Computed values

Sc2Fe4Nb2Si7 in I4/mmm, no. 139 was studied in PBE, where its a-axis length equals 12.86 Å and its c lattice constant equals 4.972 Å.
La2YLuO6 in Pm, no. 6 was studied in PBEsol, where its a-axis length equals 5.910 Å, its b lattice parameter equals 3.784 Å, its c lattice constant equals 6.467 Å, its crystallographic density Dx equals 7.324 g/cm³, its mean nearest-neighbor separation equals 2.269 Å and its ∠(a, c) of the conventional cell equals 91.20 degrees.
Within PBEsol, a nanosheet of ZrSnS4 is found to have an a-axis length of 3.628 Å, a b lattice parameter of 6.379 Å, a mean nearest-neighbor separation of 2.546 Å and a z_max − z_min of the atomic positions of 2.929 Å.
Within PBEsol, Fe3Co5 in Pmm2, no. 25 (ε_biax = -1.6% in the (010) plane) (remark: doubtful) is found to have an a-axis length of 2.399 Å, a b lattice parameter of 7.908 Å, a c lattice constant of 4.157 Å, a crystallographic density Dx of 9.733 g/cm³, a mean nearest-neighbor separation of 2.391 Å and a smallest first-neighbour distance of cobalt of 2.388 Å.
Within PBEsol, H2CdO2 in Cm, no. 8 is found to have an a-axis length of 6.577 Å, a b lattice parameter of 10.04 Å, a c lattice constant of 3.433 Å, a crystallographic density Dx of 4.952 g/cm³, a mean nearest-neighbor separation of 1.249 Å and a ∠(a, c) of the conventional cell of 120.0 degrees. In the lab, it shows b = 10.223 Å (X-ray diffraction, on the paper's own axes) and a density of 4.81 g/cm³ (γ, monoclinic Im, powder, directly measured density, not X-ray).
Within r2SCAN, Hf2ZrRuN4 in Pmmm, no. 47 (ε_biax = -0.8% in the (001) plane) is found to have an a-axis length of 3.186 Å, a b lattice parameter of 4.499 Å, a c lattice constant of 6.231 Å, a crystallographic density Dx of 11.25 g/cm³, a mean nearest-neighbor separation of 2.210 Å and a smallest first-neighbour distance of zirconium of 2.247 Å.
SnWSe4 in P2/m, no. 10 (2 GPa) was studied in rev-vdW-DF2, where its a-axis length equals 5.631 Å, its b lattice parameter equals 3.543 Å, its c lattice constant equals 6.883 Å, its crystallographic density Dx equals 7.492 g/cm³, its mean nearest-neighbor separation equals 2.570 Å and its smallest first-neighbour distance of tungsten equals 2.504 Å.
Within PBEsol, Ti4HfCN4 in R3m (-2.25% biaxial strain in the (0001) plane) is found to have an a-axis length of 2.969 Å, a c lattice constant of 37.64 Å, a crystallographic density Dx of 7.592 g/cm³, a mean nearest-neighbor separation of 2.113 Å, a smallest first-neighbour distance of hafnium of 2.181 Å and a longest Hf–neighbour distance in the first coordination sphere of 2.188 Å.
wurtzite BeTe was studied in PBE, where its a-axis length equals 3.990 Å, its c lattice constant equals 6.586 Å, its crystallographic density Dx equals 4.996 g/cm³ and its mean nearest-neighbor separation equals 2.449 Å. When BeTe (zincblende, F-43m) is measured, the density is 5.09 g/cm³ (calculated (X-ray) density).
Within PBEsol, ordered GaP0.25As0.5Sb0.25 in Pm, no. 6 (ε_biax = -0.5% in the (100) plane) is found to have an a-axis length of 7.021 Å, a b lattice parameter of 4.023 Å, a c lattice constant of 6.981 Å, a crystallographic density Dx of 5.190 g/cm³, a mean nearest-neighbor separation of 2.428 Å and a smallest first-neighbour distance of phosphorus of 2.356 Å.
Within PBE, SmMn4Co8 in I4/mmm is found to have an a-axis length of 8.386 Å and a c lattice constant of 4.550 Å.
Within PBEsol, ordered In0.5Al0.5Bi in R3m, no. 160 (ε_biax = +0.8% in the (0001) plane) is found to have an a-axis length of 4.651 Å, a c lattice constant of 22.47 Å, a crystallographic density Dx of 6.623 g/cm³, a mean nearest-neighbor separation of 2.793 Å, a smallest first-neighbour distance of indium of 2.876 Å and a longest In–neighbour distance in the first coordination sphere of 2.902 Å.
ordered WGe0.8Si1.2 in Cm, no. 8 (ε_biax = -1% in the (001) plane) was studied in PBEsol, where its a-axis length equals 12.45 Å, its b lattice parameter equals 3.213 Å, its c lattice constant equals 10.31 Å, its crystallographic density Dx equals 11.10 g/cm³, its mean nearest-neighbor separation equals 2.597 Å and its smallest first-neighbour distance of germanium equals 2.594 Å.
Within PBEsol, TiCoGe in P-62m, no. 189 is found to have an a-axis length of 6.087 Å, a c lattice constant of 3.720 Å, a crystallographic density Dx of 7.487 g/cm³, a mean nearest-neighbor separation of 2.438 Å, a smallest first-neighbour distance of titanium of 2.592 Å and a longest Ti–neighbour distance in the first coordination sphere of 3.127 Å. Experiment gives TiCoGe (P-62m) a = 6.222, c = 3.727 Å (Fe2P type, hexagonal, X-ray diffraction).
Within PBEsol, LaCuOSe in P4/nmm, no. 129 (ε_biax = -0.8% in the (001) plane) is found to have an a-axis length of 3.985 Å, a c lattice constant of 8.725 Å, a crystallographic density Dx of 7.131 g/cm³, a mean nearest-neighbor separation of 2.415 Å, a smallest first-neighbour distance of copper of 2.480 Å and a longest Cu–neighbour distance in the first coordination sphere of 2.480 Å. When unstrained LaCuOSe (P4/nmm) is measured, a = 4.067, c = 8.801 Å.
Within PBEsol, Zn4ZrSb2As2 in P4/mmm (+3% biaxial strain in the (001) plane) is found to have an a-axis length of 4.053 Å, a c lattice constant of 12.47 Å, a crystallographic density Dx of 6.048 g/cm³, a mean nearest-neighbor separation of 2.681 Å, a smallest first-neighbour distance of zinc of 2.627 Å and a longest Zn–neighbour distance in the first coordination sphere of 2.866 Å.
Within PBE, TaRuCuCo in Pmmm, no. 47 (7.5 GPa) is found to have an a-axis length of 3.845 Å, a b lattice parameter of 3.517 Å, a c lattice constant of 3.856 Å, a crystallographic density Dx of 12.88 g/cm³, a mean nearest-neighbor separation of 2.605 Å and an average distance from the Cu site to its 12 nearest neighbors of 2.646 Å.
Within PBEsol, ScNbGa2Sb2 in Amm2, no. 38 is found to have an a-axis length of 3.931 Å, a b lattice parameter of 3.941 Å, a c lattice constant of 15.01 Å, a crystallographic density Dx of 7.440 g/cm³, a mean nearest-neighbor separation of 2.803 Å and a smallest first-neighbour distance of niobium of 2.881 Å.
Within PBE+D3(BJ), NaH4N3C3O4 in P-1 (+1% uniaxial strain along [001]) is found to have an a-axis length of 3.584 Å, a b lattice parameter of 9.079 Å, a c lattice constant of 9.259 Å, a crystallographic density Dx of 1.890 g/cm³, a mean nearest-neighbor separation of 1.225 Å and a smallest first-neighbour distance of oxygen of 0.988 Å. In experiments on NaH4N3C3O4 (P-1), a = 3.597, b = 9.126, c = 9.234 Å (on the paper's own axes).
Within PBEsol, ordered SrHf0.5Ti0.5O3 in P4/mmm, no. 123 (ε_biax = +3% in the (001) plane) is found to have an a-axis length of 5.813 Å, a c lattice constant of 3.970 Å, a crystallographic density Dx of 6.160 g/cm³, a mean nearest-neighbor separation of 2.166 Å, a smallest first-neighbour distance of strontium of 2.858 Å and a longest Sr–neighbour distance in the first coordination sphere of 2.906 Å.
Within r2SCAN, TiTaWVC2 in Pm, no. 6 is found to have an a-axis length of 5.208 Å, a b lattice parameter of 3.027 Å, a c lattice constant of 9.508 Å, a crystallographic density Dx of 10.81 g/cm³, a mean nearest-neighbor separation of 2.097 Å and a ∠(a, c) of the conventional cell of 90.44 degrees.
Within r2SCAN, rhodochrosite (MnCO3) in R-3c is found to have an a-axis length of 4.775 Å, a c lattice constant of 15.51 Å, a crystallographic density Dx of 3.739 g/cm³, a mean nearest-neighbor separation of 1.470 Å, a smallest first-neighbour distance of carbon of 1.292 Å and a longest C–neighbour distance in the first coordination sphere of 1.292 Å. In the lab, it shows a = 4.77, c = 15.67 Å (rhodochrosite, X-ray diffraction) and a density of 3.7 g/cm³ (rhodochrosite, at STP).
Within PBEsol, Na2CdGeO4 in I-4m2, no. 119 (3 GPa) is found to have an a-axis length of 4.381 Å, a c lattice constant of 9.346 Å, a crystallographic density Dx of 5.462 g/cm³, a mean nearest-neighbor separation of 2.054 Å and an average distance from the Ge site to its 6 nearest neighbors of 2.054 Å.
Within PBE, ZrMoMn in Amm2, no. 38 is found to have an a-axis length of 8.364 Å, a b lattice parameter of 5.237 Å and a c lattice constant of 9.021 Å.